DFT results

* rhombohedral Be2S2Te3Zn3 in R3m, #160: HSE formation energy per atom -0.6 eV per atom
* trigonal LaMnO6Sb in P312, #149, ε_biax = -1% in the (10-10) plane: HSE (remark: without LO-TO splitting) maximum zone-center phonon frequency (no LO-TO splitting) 716 cm^-1
* monoclinic KLaRbSTe3Y in Pm, #6: r²SCAN average distance from Te to its 6 nearest neighbors 3.358 Å, average distance from S to its 6 nearest neighbors 3.277 Å
* AgTlTe in Cmcm: GGA-PBEsol relative energy vs. the Pnma polymorph 9.72 meV atom⁻¹
* monoclinic Gd3Na2RbS6 in C2/m, #12: HSE (remark: without LO-TO splitting) maximum zone-center phonon frequency (no LO-TO splitting) 276 cm^-1
* trigonal KLuSe2 in P-3m1, #164, ε_biax = +2% in the (10-10) plane: HSE theoretical smallest direct gap 3.212 eV
* tetragonal Co2Cu2NiPt in P4/mmm, #123: r²SCAN length of lattice vector a 2.598 Å, c-axis lattice parameter 10.60 Å, density 11.58 g/cm³, average nearest-neighbour interatomic distance 2.511 Å, average distance from Ni to its 12 nearest neighbors 2.511 Å
* SrAlInSnO6 in R3, -1% biaxial strain in the (11-20) plane: r²SCAN theoretical smallest direct gap 3.622 eV
* Ba3Sr3As4P2 in P-62m: GGA-PBEsol formation energy per atom -1.1 eV per atom
* orthorhombic FeMn5 in Cmmm, #65: PBEsol+SOC (remark: doubtful: the run may have ended in a false, metastable or unconverged electronic or spin state) net magnetic moment μ 0.0 μB per atom
* tetragonal KHS (potassium hydrosulfide) in I4/m, #87: PET-OMat-S (machine-learned potential) average volume per atom 21 Å³/atom
* orthorhombic AlIn3PSb3 in Amm2, #38: r2SCAN+SOC theoretical bandgap 0.0 eV
* trigonal AlAs2B3P2 in P3m1, #156, ε_biax = +2% in the (0001) plane: WC+SOC DOS near EF (about ±0.2 eV) 0.100 states/eV per atom
* orthorhombic NbTa in Cmmm, #65: r²SCAN λep 1.256, electron mean free path at 300 K 2.667 nm; vs experiment: NbTa (alloy, Im-3m): electron–phonon coupling constant 0.708 (by McMillan's formula)
* trigonal GeSi3Sn2 in P3m1, #156, under biaxial strain of -2.25% in the (0001) plane, other dimensions fixed: PBEsol+SOC DOS near EF (about ±0.2 eV) 0.051 states/eV per atom
* rhombohedral BaIKO6Sr in R3, #146: MACE-MPA-0 (machine-learned potential) shear modulus (VRH average) 18.87 GPa, Hill-averaged Young's modulus 49.34 GPa, C11 65.40 GPa, C12 18.53 GPa, C13 35.02 GPa, C33 88.86 GPa
* ε-indium monoselenide, under an applied pressure of 6 GPa: r2SCAN+D3(BJ) length of lattice vector a 3.878 Å, c-axis lattice parameter 15.81 Å, density 6.251 g/cm³, average nearest-neighbour interatomic distance 2.589 Å, shortest In–neighbor distance in the first coordination shell 2.587 Å, longest In bond length in the first coordination shell 2.704 Å; vs experiment: InSe (P-6m2) at ambient pressure: a = 4.005, c = 16.64 Å (X-ray diffraction); InSe (phase not stated) at ambient pressure: density 5.55 g/cm³
* rhombohedral Be2SSe4Zn3 in R3m, #160, under an applied pressure of 2 GPa: GGA-PBEsol theoretical bandgap 2.0 eV
* K2PtP2 in Cmcm: GGA-PBEsol lowest zone-center optical phonon frequency (negative if imaginary) 28.96 cm^-1
* monoclinic SSe2SnTeZn3 in Cm, #8: r²SCAN (remark: without LO-TO splitting) maximum zone-center phonon frequency (no LO-TO splitting) 289 cm^-1
* Rb3CdH5 in I4/mcm: MACE-MPA-0 (machine-learned potential) (remark: without LO-TO splitting) maximum zone-center phonon frequency (no LO-TO splitting) 1424 cm^-1
* rhombohedral BiSc2Se in R-3m, #166: MS-B86bl formation energy per atom -1.1 eV per atom
* rhombohedral B6Nb2W in R-3m, #166, at the lattice parameters of Mo2WB6: PET-OMat-S (machine-learned potential) lowest zone-center optical phonon frequency (negative if imaginary) 127.3 cm^-1
* rhombohedral Al3Nb2Ni in R-3m, #166: PET-OMat-S (machine-learned potential) (remark: without LO-TO splitting) maximum zone-center phonon frequency (no LO-TO splitting) 517 cm^-1
* orthorhombic AlCoCuZn in Cmm2, #35: r2SCAN+rVV10 DOS near EF (about ±0.4 eV) 0.351 states/eV per atom, spin polarization around the Fermi energy -2.76 %, maximum local spin moment 0.882 μ_B
* tetragonal Hg5Se2Te3 in I-4m2, #119: r²SCAN density 7.748 g/cm³, average nearest-neighbour interatomic distance 2.758 Å, length of lattice vector a 4.562 Å, c-axis lattice parameter 31.79 Å, ⟨d⟩ from the Hg site to its 4 NNs 2.781 Å
* monoclinic AsB2P in Cm, #8: r²SCAN formation energy per atom -0.3 eV per atom
* monoclinic CdMgS2Se2Zn2 in C2, #5, under biaxial strain of -2.25% in the (001) plane, other dimensions fixed: HSE theoretical smallest direct gap 2.893 eV, strain energy per atom 10.62 meV atom⁻¹, mean in-plane normal stress in the tension-positive convention -3.354 GPa
* orthorhombic ClCs2F3Pd in Amm2, #38: r2SCAN+D3(BJ)-ATM average volume per atom 26 Å³/atom
* hexagonal Cu5Pt in P-62m, #189: GGA-PBEsol bulk modulus B0 184 GPa
* tetragonal AlCs2H5 in P4/mmm, #123: vdW-DF3-opt1 theoretical bandgap 2.1 eV
* zinc-blende AlP in F-43m, +1.5% biaxial strain in the (111) plane: PET-OMAD-S (machine-learned potential) strain energy per atom 4.979 meV atom⁻¹, mean in-plane normal stress in the tension-positive convention 2.550 GPa